According to SevenNet-0 (machine-learned potential), Hf3Ge3N8 (space group R3) has an energy of formation of -0.73 eV/atom. According to rVV10, Sn₂Sb₂O₅ (space group P3̄m1) has an energy of formation of -1.03 eV/atom. At the DFT-PBEsol level, InGa₂PSb₂ (space group I4̄m2) shows an energy of formation of -0.10 eV/atom. According to BLYP, MgZnTe2 (space group R3m) has an energy of formation of -0.76 eV/atom. At the DFT-PBEsol level, IrCu (space group P6̄m2) shows an energy of formation of 0.16 eV/atom. According to MACE-MPA-0 (machine-learned potential), Li2ZnSnS4 (space group Pmn21) has an energy of formation of -0.90 eV/atom. At the MACE-MPA-0 (machine-learned potential) level, rutile IrO₂ shows an energy of formation of -0.94 eV/atom. In the lab, it shows a formation enthalpy of -249.4 kJ/mol (tetragonal, 298 K). According to PET-MAD-S 1.6 (machine-learned potential), WPbS2Se2 (space group P3m1) (remark: doubtful: it includes the strain energy of another functional's geometry) has an energy of formation of -0.16 eV/atom. According to PBE+U, h-LiMnBO₃ has an energy of formation of -2.52 eV/atom. According to SCAN, TiVO4 (space group I-4m2) (started as F222) (remark: doubtful: it includes the strain energy of another functional's geometry) has an energy of formation of -3.01 eV/atom. At the rVV10 level, Al₂NP (space group P3̄m1) shows an energy of formation of -0.25 eV/atom. According to WC, CoTe (space group P6₃/mmc) (remark: doubtful: it includes the strain energy of another functional's geometry) has an energy of formation of 0.10 eV/atom. Experimentally, it has a formation enthalpy of -37.6 kJ/mol (NiAs type, 298 K). At the DFT (LDA) level, cubic perovskite PbSnO₃ shows an energy of formation of -1.71 eV/atom. At the PET-OMat-S (machine-learned potential) level, ordered Sn₀.₁Ge₀.₇Si₀.₂ (space group R3m) shows an energy of formation of 0.05 eV/atom. According to DFT-PBE, Fe₂HfO₄ (space group Fd3̄m) has an energy of formation of -1.82 eV/atom. According to DFT-PBE, Ta2CSi (space group R-3m) has an energy of formation of -0.42 eV/atom. According to SevenNet-0 (machine-learned potential), ScGaAl₂As₄ (space group I4/mmm) has an energy of formation of -0.48 eV/atom. At the PW91 level, LaIn3 (space group Pm-3m) shows an energy of formation of -0.49 eV/atom. In experiments on it, the formation enthalpy is -49.94 kcal/mol (AuCu3 type, 298 K, DTA). According to DFT (LDA), 1T-PtTe₂ has an energy of formation of -0.42 eV/atom. When PtTe2 (P-3m1) is measured, the formation enthalpy is -81 kJ/mol, or -0.28 eV/atom (powder, 298.15 K, calorimetry). According to DFT-PBE, Zn₃Cd₃STe₅ (space group Pmmm) has an energy of formation of -0.23 eV/atom. At the DFT-PBE level, V₃Cu₃B (space group Fd3̄m) shows an energy of formation of 0.01 eV/atom. At the PET-OMat-S (machine-learned potential) level, Mg₃Cu₃S₅Se (space group P3m1) shows an energy of formation of -0.72 eV/atom. At the PET-OMat-S (machine-learned potential) level, CuCo₂ (space group C2/m) shows an energy of formation of 0.10 eV/atom. At the DFT-PBE level, ZrSiC2 (space group Pm) (remark: doubtful: it includes the strain energy of another functional's geometry) shows an energy of formation of -0.25 eV/atom.